Formula, Symmetry, Functional, Remark, Result, measured
NaYbS2, R-3m, BEEF-vdW, in its own antiferromagnetic order, net spin moment 0.00 μB/atom, "saturation moment per atom 0.4 μB (in a saturating field, in the basal plane, high-field magnetization)"
rutile magnesium fluoride, -, revPBE, -, bulk modulus K 82 GPa, "bulk modulus 101.9 GPa (298 K, ultrasonic pulse superposition)"